DFT results

According to DFT-r2SCAN, La5Si3 (#140) has a formation energy of -0.7 eV/atom.

According to HSEsol, B2 ScPd has a lattice constant a of 3.269 Å. When it is measured, a = 3.282 Å (CsCl type).

According to optB88-vdW, chalcopyrite AgFeSe2 has a volume of 24 Å³/atom.

According to B3LYP, BaHgS2 (#26) has a calculated least direct gap of 2.35 eV.

At the optB88-vdW level, alpha-NiS shows an isotropic shear modulus of 15.5 GPa, an isotropic Young's modulus of 44.7 GPa, an isotropic Poisson's ratio of 0.445, an elastic constant C11 of 171 GPa, an elastic constant C12 of 138 GPa and an elastic constant C13 of 98.7 GPa.

According to DFT-HSE06, Sc5Sn3 (P63/mcm) has a formation energy of -0.8 eV/atom.

According to HSE06+D3, Cu3Au-type CrPt3 (remark: in its own antiferromagnetic order) has a net magnetic moment of 0.0 μB/atom. When CrPt3 (Pm-3m) is measured, the saturation moment per atom is 0.63 μB (spontaneous magnetization).

According to PBE0, scheelite-type BaWO4 (#88) (remark: without LO-TO splitting) has a highest zone-center phonon frequency of 959 cm-1. In the lab, BaWO4 (I41/a) shows a highest zone-centre phonon of 926 cm⁻¹ (scheelite, single crystal, 300 K, Raman scattering).

At the HSEsol level, wurtzite-stannite Cu2CdSiS4 shows a calculated band gap of 2.4 eV. Measurements on Cu2CdSiS4 (Pmn21) find a band gap of 2.45 eV (orthorhombic).

According to OFR2, cubic TlI has a formation energy of -0.7 eV/atom. In experiments on TlI (Cmcm), the formation enthalpy is -123.8 kJ/mol (298 K).

At the r2SCAN0 level, Mo2BC (#63) shows a volume of 10 Å³/atom.

According to vdW-DF-cx, C15 HfCo2 (#227) has a net magnetic moment of 0.2 μB/atom.